First-principles data

[PBEsol] Sr2PdCuN (P4/mmm): volume = 20.1 Å³ per atom
[r2SCAN] InAl2NAs2 (Imm2, orthorhombic), (100) plane strained biaxially by -2.25%: volume = 19.1 Å³ per atom
[r2SCAN] Be2Cd3STe4 (Imm2, orthorhombic), pressure: 8 GPa: volume = 24.2 Å³ per atom
[Stillinger-Weber (force field)] wurtzite zinc(II) selenide, (10-10) plane strained biaxially by -1.5%: volume = 22.4 Å³ per atom; vs experiment: unstrained ZnSe (P63mc): volume 22.39 Å³/atom (diffraction)
[r2SCAN+D3(BJ)] VIr2Zn intermetallic (P4/mmm, tetragonal), pressure: 4 GPa: volume = 13.3 Å³ per atom
[PBEsol] MgCdZnTe3 (magnesium cadmium zinc telluride) (P1, triclinic): volume = 31.7 Å³ per atom
[PBEsol] Cd4S3Se (I4/mmm, tetragonal): volume = 20.3 Å³ per atom
[r2SCAN+D4] In8NP7 (P-4m2, tetragonal): volume = 24.0 Å³ per atom
[vdW-DF2] Ta2Au3 intermetallic (P4/nmm, tetragonal): volume = 19.3 Å³ per atom
[PET-OMat-S (machine-learned potential)] MgNaAgSnS4 (I-4, tetragonal), under uniaxial strain of +1.6% in the [001] direction: volume = 25.6 Å³ per atom
[r2SCAN] K4Na2PBi (P-6m2): volume = 34.9 Å³ per atom
[PBE0] LiNaAlGaS4 (I-4, tetragonal): volume = 21.6 Å³ per atom
[SevenNet-l3i5 (machine-learned potential)] NbZn2Al (P4/mmm): volume = 15.5 Å³ per atom
[PET-MAD-S 1.6 (machine-learned potential)] Nb2Pt (I4/mcm), at 3 GPa: volume = 17.5 Å³ per atom
[HSE06] In3GaNAs3 (R3m): volume = 24.1 Å³ per atom
[r2SCAN+rVV10] potassium hexafluorotantalate(V) (KTaF6) (Fm-3m, cubic): volume = 23.1 Å³ per atom
[PBEsol] K2MgSiTe4 (I-4, tetragonal): volume = 35.7 Å³ per atom
[r2SCAN+D3(BJ)] SiF4 (I-43m) (remark: doubtful: two programs disagree under rVV10): volume = 14.8 Å³ per atom; vs experiment: volume 15.83 Å³/atom (diffraction)
[PET-MAD-S 1.6+D3(BJ) (machine-learned potential)] HgGaBr4 (P-1), at 1.5 GPa: volume = 28.6 Å³ per atom
[HSE06] SrLa2S2F4 (I4/mmm, tetragonal): volume = 18.1 Å³ per atom
[r2SCAN] Li2SiTeO6 (R3, rhombohedral): volume = 9.8 Å³ per atom
[r2SCAN] yttrium sesquisulfide (Y2S3) (C2/m, monoclinic): volume = 25.9 Å³ per atom; vs experiment: Y2S3 (P21/m): volume 23.57 Å³/atom (293 K, diffraction)
[r2SCAN] WNb3Si3Ge (Pm, monoclinic): volume = 16.0 Å³ per atom
[HSE06] Ce2BiO2 (cerium bismuth oxide) (I4/mmm, tetragonal) (remark: doubtful: it relaxed to a cell whose proportions differ from the given one's by over 8%): volume = 22.8 Å³ per atom; vs experiment: volume 22.35 Å³/atom (diffraction)